Ge<sub>V</sub> in tetragonal TaVO<sub>5</sub> (space group P4/nmm, No. 129) (1 in 4) was studied in B3LYP (remark: doubtful: the moment doesn't fit the electron count, so bands are partly filled on this k-mesh), where its computed max. energy gap near E<sub>F</sub> equals 2.988 eV, its computed E<sub>LUMO</sub> − E<sub>HOMO</sub> equals 0.000 eV, its net spin magnetic moment per cell equals 0.750 μ_B and its highest spin moment of any atom equals 0.058 μ_B.

Neutral V<sub>Sr</sub> in rhombohedral Sr<sub>2</sub>NH (space group R-3m, No. 166) (28-atom cell) was studied in AK13, where its computed max. energy gap near E<sub>F</sub> equals 2.592 eV and its computed E<sub>LUMO</sub> − E<sub>HOMO</sub> equals 0.719 eV.

Within DFT-LDA, Se substituting for N (site 2 of 2) in orthorhombic MgSiN2 (space group Pna21) (12.5% Se) is found to have a computed max. energy gap near E<sub>F</sub> of 2.007 eV and a computed E<sub>LUMO</sub> − E<sub>HOMO</sub> of 0.000 eV. In the lab, undoped MgSiN2 (wurtzite-type superstructure, orthorhombic, Pna21) shows a band gap of 5.6 eV (powder, X-ray absorption and emission spectroscopy).

Within HSE06 hybrid DFT, neutral Sb<sub>As</sub> (site 3 of 7) in rhombohedral Ga<sub>7</sub>AlAs<sub>7</sub>Sb (space group R3m, No. 160) (48-atom cell) is found to have a computed max. energy gap near E<sub>F</sub> of 0.546 eV and a computed E<sub>LUMO</sub> − E<sub>HOMO</sub> of 0.546 eV.

Neutral V<sub>O</sub> (site 6 of 7) in triclinic BaCuP<sub>2</sub>O<sub>7</sub> (space group P-1, No. 2) (44-atom cell) was studied in DD-r2SCANH, where its computed max. energy gap near E<sub>F</sub> equals 4.293 eV, its computed E<sub>LUMO</sub> − E<sub>HOMO</sub> equals 4.293 eV, its net spin magnetic moment per cell equals 4 μ_B and its highest spin moment of any atom equals 0.850 μ_B.

orthorhombic SrCaZnAs<sub>2</sub> (space group Cmc2<sub>1</sub>, No. 36) was studied in GGA-PBEsol, where its computed max. energy gap near E<sub>F</sub> equals 0.635 eV and its computed E<sub>LUMO</sub> − E<sub>HOMO</sub> equals 0.635 eV.

monoclinic CaAl<sub>2</sub>O<sub>4</sub> (space group P2<sub>1</sub>/m, No. 11) was studied in r2SCAN+rVV10, where its computed max. energy gap near E<sub>F</sub> equals 5.651 eV and its computed E<sub>LUMO</sub> − E<sub>HOMO</sub> equals 5.651 eV.

Within HSE06 hybrid DFT, neutral V<sub>Te</sub> (next to 2 Sn and 3 Y) in monoclinic YAgSnTe<sub>3</sub> (space group P2<sub>1</sub>/m, No. 11) (24-atom cell) is found to have a computed max. energy gap near E<sub>F</sub> of 0.878 eV and a computed E<sub>LUMO</sub> − E<sub>HOMO</sub> of 0.878 eV.

Neutral V<sub>O</sub> (site 4 of 7) in monoclinic MgCd<sub>2</sub>Zn<sub>4</sub>O<sub>7</sub> (space group Cm, No. 8) (42-atom cell) was studied in DD-r2SCANH, where its computed max. energy gap near E<sub>F</sub> equals 2.208 eV and its computed E<sub>LUMO</sub> − E<sub>HOMO</sub> equals 2.208 eV.

Ge<sub>Al</sub> (site 4 of 4) in monoclinic In<sub>2</sub>GaAl<sub>4</sub>P<sub>7</sub> (space group Cm, No. 8) (1 in 8) was studied in HSE06 hybrid DFT, where its computed max. energy gap near E<sub>F</sub> equals 1.729 eV and its computed E<sub>LUMO</sub> − E<sub>HOMO</sub> equals 0.000 eV.

Neutral V<sub>Cl</sub> (2-fold site) in triclinic KGeCl<sub>3</sub> (space group P-1, No. 2) (30-atom cell) was studied in DD-RSH-CAM (remark: doubtful), where its computed max. energy gap near E<sub>F</sub> equals 3.566 eV.

Within r2SCAN0, Hg<sub>Cd</sub> (next to 3 S and 1 Te) in trigonal Cd<sub>2</sub>Zn<sub>4</sub>S<sub>3</sub>Te<sub>3</sub> (space group P3m1, No. 156) (1 in 8) is found to have a computed max. energy gap near E<sub>F</sub> of 1.643 eV and a computed E<sub>LUMO</sub> − E<sub>HOMO</sub> of 1.643 eV.

P substituting for S in KMgCuS2 (space group P-1) (1 in 12) was studied in GGA-PBEsol (remark: doubtful: it relaxed to a cell whose proportions differ from the given one's by over 8%), where its computed max. energy gap near E<sub>F</sub> equals 1.718 eV and its computed E<sub>LUMO</sub> − E<sub>HOMO</sub> equals 0.147 eV.

Within HSE06 hybrid DFT, orthorhombic Ga<sub>8</sub>P<sub>7</sub>As (space group Fmm2, No. 42) is found to have a computed max. energy gap near E<sub>F</sub> of 2.172 eV and a computed E<sub>LUMO</sub> − E<sub>HOMO</sub> of 2.172 eV.

Lu<sub>Sc</sub> (site 2 of 3) in trigonal Sc<sub>3</sub>In<sub>2</sub>Al<sub>3</sub>N<sub>8</sub> (space group P3m1, No. 156) (16.7% Lu) was studied in HSE06 hybrid DFT, where its computed max. energy gap near E<sub>F</sub> equals 2.266 eV and its computed E<sub>LUMO</sub> − E<sub>HOMO</sub> equals 2.266 eV.

Within HSE06 hybrid DFT, monoclinic Cd<sub>3</sub>Hg<sub>2</sub>Se<sub>5</sub> (space group Cm, No. 8) is found to have a computed max. energy gap near E<sub>F</sub> of 0.755 eV and a computed E<sub>LUMO</sub> − E<sub>HOMO</sub> of 0.755 eV.

Within HSE06 hybrid DFT, a neutral Sn interstitial in SnGe4O9 (space group C2) (28-atom cell) is found to have a computed max. energy gap near E<sub>F</sub> of 1.220 eV and a computed E<sub>LUMO</sub> − E<sub>HOMO</sub> of 0.541 eV.

S<sub>O</sub> (3-fold site) in orthorhombic AgGaO<sub>2</sub> (space group Pna2<sub>1</sub>, No. 33) (1 in 16) was studied in HISS, where its computed max. energy gap near E<sub>F</sub> equals 2.196 eV and its computed E<sub>LUMO</sub> − E<sub>HOMO</sub> equals 2.196 eV. In the lab, undoped AgGaO2 (β, cristobalite structure, Pna21) shows a band gap of 2.18 eV.

Within HSE06 hybrid DFT, Pd substituting for Li in ilmenite-type LiNbO3 (space group R-3) (1 in 8) (remark: doubtful) is found to have a computed max. energy gap near E<sub>F</sub> of 1.912 eV. As measured, undoped LiNbO3 (R3c) has a band gap of 4.19 eV (ultraviolet reflectivity).

Neutral V<sub>S</sub> (site 3 of 4) in monoclinic Cd<sub>4</sub>ZnS<sub>4</sub>Se (space group Cm, No. 8) (30-atom cell) was studied in HSE06 hybrid DFT, where its computed max. energy gap near E<sub>F</sub> equals 1.937 eV and its computed E<sub>LUMO</sub> − E<sub>HOMO</sub> equals 1.937 eV.

A neutral Mg-on-Hf antisite in MgZnHfO4 (space group Imma) (28-atom cell) was studied in HSE06 hybrid DFT, where its computed max. energy gap near E<sub>F</sub> equals 4.099 eV, its computed E<sub>LUMO</sub> − E<sub>HOMO</sub> equals 0.000 eV, its net spin magnetic moment per cell equals 2 μ_B and its highest spin moment of any atom equals 0.490 μ_B.

Within r2SCAN meta-GGA, Sb<sub>Ge</sub> in tetragonal Zr<sub>2</sub>TiGeO<sub>8</sub> (space group I-4, No. 82) (1 in 4) is found to have a computed max. energy gap near E<sub>F</sub> of 2.728 eV and a computed E<sub>LUMO</sub> − E<sub>HOMO</sub> of 0.406 eV.

F<sub>O</sub> in rhombohedral SrLa<sub>2</sub>RuO<sub>6</sub> (space group R-3, No. 148) (1 in 24) was studied in GW (G0W0@r2SCAN) (remark: doubtful), where its computed max. energy gap near E<sub>F</sub> equals 1.187 eV.

Neutral V<sub>Gd</sub> (site 1 of 4) in triclinic Gd<sub>2</sub>Ge<sub>2</sub>O<sub>7</sub> (space group P1, No. 1) (44-atom cell) was studied in r2SCAN meta-GGA, where its computed max. energy gap near E<sub>F</sub> equals 2.951 eV and its computed E<sub>LUMO</sub> − E<sub>HOMO</sub> equals 0.000 eV.

Neutral I<sub>Ge</sub> in monoclinic RbGeBr<sub>2</sub>I (space group P2<sub>1</sub>/m, No. 11) (30-atom cell) was studied in DD-r2SCANH (remark: doubtful), where its computed max. energy gap near E<sub>F</sub> equals 2.111 eV.

Within DFT-LDA, Br substituting for S (site 3 of 3) in Ag2PbGeS4 (space group Ama2) (12.5% Br) (remark: doubtful) is found to have a computed max. energy gap near E<sub>F</sub> of 0.467 eV. Experimentally, undoped Ag2PbGeS4 (orthorhombic, Ama2) has a band gap of 1.68 eV.

Within DD-r2SCANH, P<sub>O</sub> (site 1 of 2) in rhombohedral Mg<sub>2</sub>ScNbO<sub>6</sub> (space group R3, No. 146) (1 in 24) is found to have a computed max. energy gap near E<sub>F</sub> of 2.900 eV, a computed E<sub>LUMO</sub> − E<sub>HOMO</sub> of 2.900 eV, a net spin magnetic moment per cell of 1 μ_B and a highest spin moment of any atom of 0.460 μ_B.

Si<sub>P</sub> (next to 1 P) in orthorhombic Ba<sub>5</sub>P<sub>4</sub> (space group Cmce, No. 64) (1 in 16) was studied in GGA-PBEsol, where its computed max. energy gap near E<sub>F</sub> equals 0.580 eV and its computed E<sub>LUMO</sub> − E<sub>HOMO</sub> equals 0.000 eV.

Within DD-r2SCANH, Mn substituting for In in InS (space group Pnnm) (1 in 16) is found to have a computed max. energy gap near E<sub>F</sub> of 1.052 eV, a computed E<sub>LUMO</sub> − E<sub>HOMO</sub> of 0.903 eV, a net spin magnetic moment per cell of 4 μ_B and a highest spin moment of any atom of 4.246 μ_B. Experimentally, undoped InS (β, orthorhombic, Pnnm) has a band gap of 2.07 eV (indirect).

Within r2SCAN50, Cs3RbCd2Pb2 (space group Pm) is found to have a computed max. energy gap near E<sub>F</sub> of 2.374 eV and a computed E<sub>LUMO</sub> − E<sub>HOMO</sub> of 2.374 eV.

Within B1WC, neutral Pb<sub>i</sub> in trigonal Cs<sub>2</sub>PbF<sub>6</sub> (space group P-3m1, No. 164) (27-atom cell) is found to have a computed max. energy gap near E<sub>F</sub> of 2.650 eV and a computed E<sub>LUMO</sub> − E<sub>HOMO</sub> of 2.528 eV.

Within r2SCAN+D4, neutral Ar<sub>i</sub> in rhombohedral FrRb<sub>2</sub>Ag<sub>3</sub>Sb<sub>2</sub> (space group R-3m, No. 166) (32-atom cell) is found to have a computed max. energy gap near E<sub>F</sub> of 1.201 eV and a computed E<sub>LUMO</sub> − E<sub>HOMO</sub> of 1.201 eV.